With GGA-PBE, we obtain for LuAuSn (space group F-43m, cubic) (pressurized to 2 GPa) (remark: without LO-TO splitting) a highest-frequency Γ mode without LO–TO splitting of 141 cm-1.

With TASK, we obtain for Ga8Se7S (space group P3m1, trigonal) (biaxially strained by -3.6% in the (0001) plane) a calculated smallest direct gap of 3.011 eV.

With rSCAN, we obtain for CrVO4 (space group Cmmm, orthorhombic) (input structure: Cmmm, No. 65) (remark: doubtful: it includes the strain energy of another functional's geometry) an E_f of -2.4 eV atom⁻¹.

Calculations on CoNiGeSi (space group Pmc21, orthorhombic) ([100] axis strained by -4.5%, remaining dimensions unchanged) with GGA-PBEsol yield a mean density of states in a window of roughly ±0.2 eV centred on E_F of 0.335 states/eV per atom and a σ (uniaxial, tension positive) of -9.640 GPa.

With GGA-PBE, we obtain for rock-salt BaSe (space group Fm-3m) a polycrystalline Poisson's ratio ν (Hill average) of 0.253, a polycrystalline P-wave velocity of 3.633 km/s, a transverse sound velocity v_t of the polycrystalline aggregate of 2.088 km/s and a Debye temperature Θ_D from the average sound velocity of 207.6 K.

Calculations on polar orthorhombic ZrO2 with LDA+U yield a calculated energy gap of 3.7 eV. Experimentally, ZrO2 (P21/c) has a band gap of 5.5 eV.

With r²SCAN, we obtain for PtFe3 (space group P4/mmm, tetragonal) (with the lattice vectors of MnFe3) a calculated energy gap of 0.0 eV.

With GGA-PBE, we obtain for L12 TiPd3 (space group Pm-3m, cubic) (with the lattice vectors of FePd3) an average electron speed at the Fermi level of 2.527 10⁵ m/s, a directionally averaged bare plasma frequency of 2.603 eV and a ρ_0λ averaged over transport directions of 31.72 10⁻¹⁶ Ω m².

Calculations on IrCoNiAl3 (space group P4mm, tetragonal) with GGA-PBEsol yield an E_f of -0.7 eV atom⁻¹.

Calculations on ZrNi4Pd (space group F-43m, cubic) with SevenNet-l3i5 (machine-learned potential) yield an E_f of -0.4 eV atom⁻¹.

Calculations on Er2FeC4 (space group Ibam, orthorhombic) with GGA-PBE yield an E_f of -0.3 eV atom⁻¹.

Calculations on beta-FeB (space group Pnma, orthorhombic) with r²SCAN yield a net magnetization of 1.0 μ_B/atom. Measurements on it find a saturation moment per atom of 0.55 μB (beta-FeB type, 4 K, magnetometry).

Calculations on Fe2RuPd2Ni3 (space group Pmm2, orthorhombic) ((010) biaxial strain, ε_∥ = +1.5%, ε_⊥ = 0) with GGA-PBE yield a net magnetization of 1.2 μ_B/atom.

Calculations on Ba2TiPbO6 (space group P4/mmm, tetragonal) with GGA-PBEsol (remark: doubtful) yield an average high-frequency dielectric constant of 6.298 and a long-wavelength refractive index n_∞ averaged over polarisation directions of 2.510.

Calculations on a two-dimensional crystal of BiSbBr6 with PBE+D3(BJ) yield an electron affinity of 4.2 eV.

Calculations on In2Y3Al3N8 (space group Pm, monoclinic) with GGA-PBE yield a mass density of 4.978 g cm⁻³, a mean NN distance of 2.025 Å, a cell parameter a of 6.277 Å, a lattice constant b of 3.479 Å, a c-axis length of 10.53 Å and a lattice angle β of the conventional cell of 90.57 deg.

With WC, we obtain for NaBa3Ru2O9 (space group P63/mmc, hexagonal) (remark: not the ground state) a net magnetization of 0.0 μ_B/atom.

With GGA-PBE, we obtain for Ca5Co2Cd (space group I4/mcm, tetragonal) a net magnetization of 0.3 μ_B/atom.

With GGA-PBE, we obtain for a two-dimensional crystal of Ge2SSe3 (remark: doubtful) a WF of 5.5 eV.

Calculations on Ag2CoAl (space group P4/mmm) (at 6 GPa) with GGA-PBEsol yield a min. optical phonon freq. at Γ (imag. as negative) of 103.9 cm-1.

Calculations on Gd2CuO4 (space group I4/mmm, tetragonal) with GGA-PBEsol yield a net magnetization of 2.0 μ_B/atom.

With GGA-PBE, we obtain for C15 CaRh2 (pressurized to 2.5 GPa) a cell volume per atom of 18 Å³ per atom.

With WC, we obtain for palmierite-type Sr3V2O8 a calculated smallest direct gap of 3.747 eV. When Sr3V2O8 (R-3m) is measured, the optical gap is 3.75 eV (powder, diffuse reflectance edge).

Calculations on Mg4PdO6 (space group R-3c, rhombohedral) with GGA-PBE yield a mass density of 4.055 g cm⁻³, a mean NN distance of 2.025 Å, a cell parameter a of 9.067 Å, a c-axis length of 10.34 Å and an average distance from the Mg site to its first coordination shell of 2.401 Å.

With PBE0@PBE, we obtain for Ge2SiN4 (space group R3m, rhombohedral) (biaxially strained by -0.75% in the (0001) plane) a calculated smallest direct gap of 3.782 eV.

With MACE-MPA-0 (machine-learned potential), we obtain for In2GaAlP4 (space group Pmm2, orthorhombic) (remark: without LO-TO splitting) a highest-frequency Γ mode without LO–TO splitting of 394 cm-1.

Calculations on simple cubic Sn (starting from the Pm-3m structure) with revPBE yield a calculated energy gap of 0.0 eV. When Sn (α) is measured, the band gap is 0.0 eV (0 K, direct).

With PET-OMat-S (machine-learned potential), we obtain for CoNiCu (space group P3m1, trigonal) a min. optical phonon freq. at Γ (imag. as negative) of 108.1 cm-1.

Calculations on Cd2HgF6 (space group P-3m1, trigonal) with GW (G₀W₀@PBEsol) yield a calculated smallest direct gap of 3.988 eV.

With PET-OMat-S (machine-learned potential), we obtain for La2FeCoO6 (space group C2/c, monoclinic) an isotropic shear modulus μ (Hill approximation) of 63.64 GPa, a polycrystalline Young's modulus (Hill) of 165.9 GPa, a highest Γ-point phonon frequency of the simulation cell of 653.9 cm-1, a total energy with respect to the P-1-ordered phase of 9.736 meV per atom, a polycrystalline Poisson's ratio ν (Hill average) of 0.303 and a polycrystalline P-wave velocity of 5.742 km/s.

Calculations on Ca3Zn2O5 (space group R-3m, rhombohedral) with MACE-MPA-0 (machine-learned potential) yield a bulk modulus B of 128 GPa.

With MACE-MPA-0 (machine-learned potential), we obtain for Ba3LaAs2 (space group Immm) (remark: without LO-TO splitting) a highest-frequency Γ mode without LO–TO splitting of 121 cm-1.